When unstrained Si3N4 (Fd-3m) is measured, the band gap is 4.85 eV (powder, soft X-ray emission and absorption). At the DD-RSH-CAM level, β-trisilicon tetranitride (strained +1.12% in shear between [0001] and [1-100]) shows a computed band gap of 6.99 eV.

According to GW (G0W0@HSE06), Zn<sub>3</sub>S<sub>2</sub>Se in #36 has a computed band gap of 3.71 eV.

According to mBEEF, intermetallic HfTiAgCu in #99 has a computed band gap of 0.00 eV.

According to DSH, Li<sub>2</sub>SiS<sub>3</sub> in #36 (pressure: 8 GPa) has a computed band gap of 4.99 eV.

Experimentally, unstrained AlN (zinc blende, F-43m) has a band gap of 5.34 eV (indirect). According to GW (G0W0@PBE), AlN in F-43m (-1% biaxial strain in the (001) plane) has a computed band gap of 4.60 eV.

According to r2SCAN+D3(BJ), intermetallic Pt<sub>3</sub>RhCu<sub>2</sub>Al<sub>6</sub> in #107 (under biaxial strain of +1% in the (001) plane) has a computed band gap of 0.00 eV.

According to HSE06, Li2RbSeCl in I4mm, tetragonal (in the CsLi2SeCl lattice) has a computed band gap of 3.71 eV.

According to SCAN, the tin germanide SnGe in #156 (pressure: 4.5 GPa) has a computed band gap of 0.00 eV.